DFT results

1. Nb2Ni3RhAl6 (I4mm), at 5 GPa: PET-MAD-S 1.6 (machine-learned potential) (remark: without LO-TO splitting) maximum zone-center phonon frequency (no LO-TO splitting) 386 cm⁻¹
2. AlB2-type YB₂ (P6/mmm): MS-PBEl average DOS within approximately ±0.4 eV of the Fermi level 0.312 states/eV per atom
3. In4Ga2As3Sb3 (P3m1): r2SCAN+SOC mean atomic volume 29.9 A^3/atom
4. CsAcO2 (P63/mmc): PBEsol elastic constant C33 89.07 GPa, elastic constant C44 13.13 GPa, ν (Hill average) 0.320, longitudinal wave speed cL in a polycrystal 3.654 km s⁻¹, polycrystalline shear wave velocity 1.879 km s⁻¹, θD from elastic constants 223.1 K
5. BeZnSe₂ (Pna2₁): r2SCAN maximum first-shell Be–neighbour separation r_max 2.253 Å
6. α-Sn, (110)-plane biaxial strain: +0.5%: PBEsol mean atomic volume 35.2 A^3/atom [lab value: unstrained Sn (Fd-3m): volume = 34.19 Å³/atom (diffraction)]
7. Pt₂NiPdSi₂ (P4̄m2): PBEsol+DMFT maximum PM-phase persistent d-shell moment 0.021 μB, largest instantaneous d-shell magnetic moment 0.941 μB, quasiparticle mass enhancement 1/Z 1.068
8. Be₂Zn₃CdSe₂Te₄ (C2), ε_[100] = -2%, uniaxial: PBEsol0 computed bandgap energy 2.62 eV